[PBE+D3(BJ)] WMoS3Se in #156, +2% biaxial strain in (0001), no Poisson relaxation (remark: without LO-TO splitting): maximum zone-center phonon frequency (no LO-TO splitting) = 434 cm⁻¹
[r2SCAN] In2Ga2AlP5 in C2, Imm2 order: atomic volume = 22.4 A^3/atom
[PET-OMat-S (machine-learned potential)] NbMoRu6 in #123 (remark: without LO-TO splitting): maximum zone-center phonon frequency (no LO-TO splitting) = 195 cm⁻¹
[r2SCAN] Zn3SeTe2 in #156: m_h* (harmonic average over directions) = 0.298 m_0
[PBEsol] Mg2TeS in P4/mmm: atomic volume = 22.3 A^3/atom
[PBEsol] MgCdCu4Si2Se8 in Pm, -2% biaxial strain in the (001) plane: m_e* = 0.10 m_0
[PBE] ZrTi3O8 in P1, +0.5% biaxial strain in the (001) plane: atomic volume = 12.5 A^3/atom
[PBEsol] CoAl in P213, +1.2% shear strain between [110] and [001]: electronic DOS in a window of about ±0.2 eV centered on the Fermi energy = 0.773 states/eV per atom, E(ε) − E(0) = 0.459 meV atom⁻¹, τ = 1.022 GPa
[HSE06@PBE] W2Mo2S7Se in Pm, -1.6% biaxial strain in the (001) plane: calculated energy gap = 1.45 eV
[r2SCAN] rutile ZnF2 in #136, -3% uniaxial deformation along [001]: m_e* = 0.45 m_0
[r2SCAN] NbW2Mo in Pm: atomic volume = 16.3 A^3/atom
[LDA] MnFe3N in #221: atomic volume = 10.3 A^3/atom
[HSE03] K2As2SnS6 in #147: calculated min. direct gap = 2.304 eV
[PBEsol] zinc-blende InP in #216: atomic volume = 25.4 A^3/atom; vs experimental value: volume = 25.03 Å³/atom (diffraction)
[PET-MAD-S 1.6 (machine-learned potential)] ZnRuP2 in #160: minimum optical phonon frequency ω_min at the Γ point (imaginary modes negative) = 67.49 cm⁻¹
[PBEsol] WSiC2 in #156: unit-cell parameter a = 3.093 Å, length of lattice vector c = 11.08 Å, mass density = 8.537 g/cm³, nearest-neighbor distance averaged over all atoms = 1.934 Å, shortest C–X distance (X in the first shell) = 1.885 Å, maximum first-shell bond length around carbon = 2.094 Å
[PBE] Si3C2Sn in #156, ε_biax = +1.2% in the (0001) plane: perpendicular strain ε_⊥ along the (0001) normal = -0.416 %
[EAM (force field)] W3Ag in #221: atomic volume = 17.6 A^3/atom
[PBEsol] Sn3Zr3N8 in Imm2: m_h* (harmonic average over directions) = 0.691 m_0
[PET-OMat-S (machine-learned potential)] InGaTe2 in #23, ε_biax = +2% in the (100) plane: E(ε) − E(0) = 2.663 meV atom⁻¹, average in-plane stress (σ_xx + σ_yy)/2 (tensile > 0) = 0.656 GPa
[optB88-vdW] rock-salt AgF in Fm-3m, -1.2% uniaxial strain along [001]: calculated energy gap = 0.00 eV; vs experimental value: unstrained AgF (Fm-3m): band gap = 2.8 eV (4.8 K)
[PBE+D4] zabuyelite (Li2CO3), ε_biax = -0.75% in the (100) plane: E(ε) − E(0) = 0.357 meV atom⁻¹, average in-plane stress (σ_xx + σ_yy)/2 (tensile > 0) = -0.769 GPa
[PET-OMAD-S (machine-learned potential)] K in #229: single-crystal elastic constant C11 = 1.21 GPa, single-crystal elastic constant C12 = 6.14 GPa, single-crystal elastic constant C44 = 3.10 GPa; vs experimental value: C11 = 3.69 GPa (bcc, single crystal), C12 = 3.15 GPa (bcc, single crystal, 295 K, adiabatic), C44 = 1.9 GPa (cubic, single crystal, 298 K, adiabatic)
[PBE] Ag6InSn in #123, ε_biax = +1% in the (001) plane: electronic DOS in a window of about ±0.2 eV centered on the Fermi energy = 0.295 states/eV per atom
[rigid-ion Morse (force field)] BaCaSn2O6 in #38 (remark: without LO-TO splitting): maximum zone-center phonon frequency (no LO-TO splitting) = 786 cm⁻¹
[PBE+D3(BJ)] 1T-SnSe2 in P-3m1, +2% biaxial strain in the (0001) plane: calculated min. direct gap = 0.350 eV; vs experimental value: unstrained SnSe2 (CdI2 type, P-3m1): smallest direct gap = 1.62 eV (single crystal, 300 K, forbidden direct transitions, optical absorption edge)
[PET-OMat-S (machine-learned potential)] Ga3SbAs2 in #156: formation enthalpy = -0.24 eV atom⁻¹
[r2SCAN] GeSiO4 in #150, +2% biaxial strain in (0001), no Poisson relaxation: nearest-neighbor distance averaged over all atoms = 1.662 Å, shortest O–X distance (X in the first shell) = 1.608 Å, maximum first-shell bond length around oxygen = 1.745 Å
[LAK] SnSi7 in #38 (remark: doubtful: it includes the strain energy of another functional's geometry): formation enthalpy = 0.11 eV atom⁻¹
[PBEsol] HfTa2 in Fd-3m (remark: doubtful): electronic density of states at the Fermi level N(E_F) = 2.171 states/eV per atom
[BLYP] WN in #186: calculated energy gap = 0.00 eV
[PBE+U] KCoVO4 in #62: atomic volume = 15.3 A^3/atom